Computed values

With GFN1-xTB (tight binding), we obtain for ordered Si0.5Ge0.5 (P-6m2) ((10-10) plane strained biaxially by -1%) a lowest zone-center optical phonon frequency (negative if imaginary) of 59.63 cm^-1. With vdW-DF-cx, we obtain for elpasolite CLLC a calculated bandgap of 4.7 eV. With DFT-PBE, we obtain for Pd3CoSe2Te2 (P3m1) (+2.4% biaxial strain in the (0001) plane) a lattice parameter along the a axis of 4.072 angstrom, a c-axis lattice parameter of 11.04 angstrom, a theoretical density of 8.285 g/cm³, an average nearest-neighbor distance of 2.667 angstrom, a smallest first-neighbour distance of selenium of 2.583 angstrom and a first-shell Se bond distance (max.) of 2.823 angstrom. Calculations on Ag1 Cu2 Ni1 (P-3m1) with DFT-PBEsol yield an incompressibility of 160 GPa. Calculations on Ge2 Ni7 Pt1 Si6 (Pm) (+2.4% (010) biaxial strain, out-of-plane dimension fixed) with MACE-MPA-0 (machine-learned potential) yield a strain energy per atom of 14.94 meV per atom and an average in-plane normal stress (+ tensile, − compressive) of 7.229 GPa. With DFT-PBEsol, we obtain for magnesium germanium nitride (MgGeN2) (P3m1) ([1-100], [0001] shear strain component = +6.75%) (remark: without LO-TO splitting) a maximum zone-center phonon frequency (no LO-TO splitting) of 816 cm^-1. With EAM (force field), we obtain for CoFe (Cmmm) (at 8 GPa) a volume per atom of 11 Å3/atom. Experimentally, CoFe (Pm-3m) at ambient pressure has a volume of 11.66 Å³/atom (diffraction). With PBE+D3(BJ), we obtain for Cr2 O3 S3 (Cmm2) a magnetization M of 0.5 μ_B/atom. Calculations on orthorhombic perovskite sodium tantalate (Pnma) with HSE06@PBE yield a calculated min. direct gap of 4.399 eV. When it is measured, the band gap is 4.0 eV (perovskite, powder, solid-state synthesis at 850 °C). With GFN1-xTB (tight binding), we obtain for Mo1 S1 Se1 (P-6m2) ((0001) plane strained biaxially by +1%) (remark: doubtful: it relaxed to a cell whose proportions differ from the given one's by over 8%) a hole effective mass mh* harmonically averaged over directions of 1.425 m0, a strain energy per atom of 1.990 meV per atom and an average in-plane normal stress (+ tensile, − compressive) of 1.650 GPa. Calculations on GeSi2O6 (C2) with rigid-ion Morse (force field) (remark: without LO-TO splitting) yield a maximum zone-center phonon frequency (no LO-TO splitting) of 1049 cm^-1. With SevenNet-0 (machine-learned potential), we obtain for lithium niobate (LiNbO3) (C2/m) a ΔEf of -2.5 eV atom⁻¹. Experimentally, LiNbO3 (hexagonal, R3c) has a formation enthalpy of -1365.2 kJ/mol, or -2.8299 eV/atom (298 K). With SCAN, we obtain for strontium digallide (SrGa2) (P6/mmm) (under uniaxial strain of -1.5% in the [1-100] direction) a DOS near EF (about ±0.2 eV) of 0.393 states/eV per atom, a Fermi-surface average of vF of 6.144 10⁵ m/s, a strain energy per atom of 2.283 meV per atom and a σ (uniaxial, tension positive) of -1.866 GPa. Calculations on NiFe (R-3m) (-2% uniaxial strain along [11-20]) with DFT-PBEsol yield a magnetization M of 1.5 μ_B/atom. When unstrained NiFe (alloy, Fm-3m) is measured, the saturation moment per atom is 1.64 μB (magnetic induction). Calculations on Hf1 Mo1 Se1 Te3 (P3m1) ((0001) plane strained biaxially by +2%) with DFT (LDA) yield a DOS near EF (about ±0.2 eV) of 0.251 states/eV per atom. Calculations on Cd1 O6 Sc2 Sn1 (P-6m2) with DFT (LDA) yield a ΔEf of -2.5 eV atom⁻¹. With WC, we obtain for beta-HgS (F-43m) an incompressibility of 60 GPa. Experiment gives HgS (cinnabar) a bulk modulus of 19.4 GPa (isothermal, powder XRD). Calculations on ordered Hf0.25Ti0.75Si0.5Ge0.5 (Pmmm) with BLYP yield a DOS near EF (about ±0.2 eV) of 0.529 states/eV per atom. Calculations on S4 Sn1 V1 (P3m1) ((0001) plane strained biaxially by -2.25%) with PBE+D3(BJ) yield a magnetization M of 0.2 μ_B/atom. Calculations on CdTiO3 (Pm-3m) (on the lattice of CdZrO3) with DFT-PBEsol yield a DOS near EF (about ±0.2 eV) of 0.061 states/eV per atom. Calculations on ordered Cs3SeI0.5Cl0.5 (P-6m2) with DFT (LDA) yield a ΔEf of -1.3 eV atom⁻¹. With DFT-PBEsol, we obtain for FeB-type hafnium monosilicide (Pnma) a first-shell Si bond distance (max.) of 2.872 angstrom. With optB88-vdW, we obtain for As2 Ti1 W1 (Imm2) ((010) plane strained biaxially by -0.5%) a lowest zone-center optical phonon frequency (negative if imaginary) of 131.9 cm^-1. With PET-MAD-S 1.6 (machine-learned potential), we obtain for As2 Cu1 In3 Se2 (P-4m2) (under uniaxial strain of +1.5% in the [110] direction) a strain energy per atom of 0.710 meV per atom and a σ (uniaxial, tension positive) of 0.600 GPa.